corundum-type indium oxide, (0001) facet, 9.8 Å slab / r2SCAN meta-GGA / valence band maximum below the vacuum level: 6.5 eV [lab value: In2O3 (Ia-3): ionisation energy = 8.15 eV]
GaVC2 [R3m], (11-20) surface, 8.2 Å film / DFT-LDA / valence band maximum below the vacuum level: 4.7 eV
HfSiO4 (hafnium silicate) [#216], (110) facet, 5.8 Å slab / DFT-LDA / valence band maximum below the vacuum level: 5.4 eV
Pb2SSe [#156], (11-20) facet, 5.0 Å slab / r2SCAN meta-GGA / valence band maximum below the vacuum level: 4.7 eV
HfSnS4 [Imma], (110) surface, 7.7 Å film / rev-vdW-DF2 / valence band maximum below the vacuum level: 6.4 eV
BiSb3Te6, sheet / r2SCAN meta-GGA / valence band maximum below the vacuum level: 5.2 eV
scheelite-type RbTcO4 [I41/a], (001) surface, 13.1 Å film / DFT-LDA / valence band maximum below the vacuum level: 7.8 eV
ZnSiP2 [P3m1], (11-20) surface, 7.5 Å film / PBE+D3(BJ) / valence band maximum below the vacuum level: 5.2 eV
NaZnAs (sodium zinc arsenide) [#129], (100) facet, 10.3 Å slab / HSE06@PBE / valence band maximum below the vacuum level: 4.1 eV
Ag2InGaSe4 (silver indium gallium selenide) [#82], (100) facet, 6.0 Å slab / PBE+D3 / valence band maximum below the vacuum level: 5.4 eV
HgZn3S4 (mercury zinc sulfide) [#8], (010) facet, 5.9 Å slab / DFT (PBE) / valence band maximum below the vacuum level: 6.1 eV
Sb2Te3 [R-3m], sheet, 2 layers / HSE06 hybrid DFT / valence band maximum below the vacuum level: 4.9 eV
BaTe, (110) film, about 10 Å thick, with Pb for the outermost Ba / DFT-LDA / valence band maximum below the vacuum level: 5.5 eV
alpha-lead fluoride, (010) facet, 5.8 Å slab / RPBE / valence band maximum below the vacuum level: 5.9 eV
CdI2-type magnesium iodide [#164], two-dimensional crystal, 3 layers thick / HSE06+D3(BJ) / valence band maximum below the vacuum level: 7.0 eV
rock-salt RbH [Fm-3m], (110) surface, 8.4 Å film / PBE+D4 / valence band maximum below the vacuum level: 3.1 eV
Pb6S5Se [#12], (010) facet, 18.9 Å slab / r2SCAN meta-GGA / valence band maximum below the vacuum level: 4.3 eV
ZrO2 (zirconia), (001)-oriented slab, ca. 14 Å thick, outermost oxygen exchanged for selenium / vdW-DF-cx / valence band maximum below the vacuum level: 6.2 eV
Pb3CdTe4 (lead cadmium telluride) [#12], (100) facet, 14.6 Å slab / r2SCAN meta-GGA / valence band maximum below the vacuum level: 4.3 eV
wurtzite beryllium telluride [#186], (11-20) facet, 4.0 Å slab / DFT (PBEsol) / valence band maximum below the vacuum level: 6.0 eV
gamma-gallium selenide [#160], two-dimensional crystal, 1-layer-thick film / rev-vdW-DF2 / valence band maximum below the vacuum level: 6.0 eV [lab value: GaSe (P-6m2): ionisation energy = 5.4 eV (ultraviolet photoemission in ultrahigh vacuum)]
InSbSe3 [#160], two-dimensional crystal, 2 layers thick / HSE06 hybrid DFT (remark: doubtful) / valence band maximum below the vacuum level: 6.2 eV
Ca2SbCl [#156], (11-20) facet, 11.4 Å slab / HSE06@PBE / valence band maximum below the vacuum level: 4.3 eV
Al2O3 (alumina) [#148], (11-20) facet, 4.8 Å slab / DFT-LDA / valence band maximum below the vacuum level: 7.4 eV
3R-WS2 [R3m], sheet, 1 layer / HSE06 hybrid DFT / valence band maximum below the vacuum level: 6.1 eV [lab value: WS2 (R3m): ionisation energy = 5.74 eV (film, 1 layer)]
Li2ZnSi3 (lithium zinc silicide) [#156], (11-20) facet, 4.1 Å slab / optB86b-vdW / valence band maximum below the vacuum level: 3.9 eV
ScGe2SbSe5 [P3m1], sheet, 1 layer / HSEsol (remark: doubtful) / valence band maximum below the vacuum level: 5.3 eV
Na2BrCl [#123], (110) facet, 8.7 Å slab / DFT (PBEsol) / valence band maximum below the vacuum level: 6.5 eV
Ga3Te2Se [#8], two-dimensional crystal, 2 layers thick / r2SCAN+D3(BJ) (remark: doubtful) / valence band maximum below the vacuum level: 5.1 eV
PdPtS2 (palladium platinum sulfide) [#25], (110) facet, 9.0 Å slab / DFT (PBEsol) / valence band maximum below the vacuum level: 5.5 eV
MgCdSSe [P3m1], (11-20) surface, 4.2 Å film / DFT (PBEsol) / valence band maximum below the vacuum level: 6.4 eV
BaHCl (barium hydride chloride), (100)-oriented slab, thickness ≈ 9 Å / HSE06@PBE / valence band maximum below the vacuum level: 5.6 eV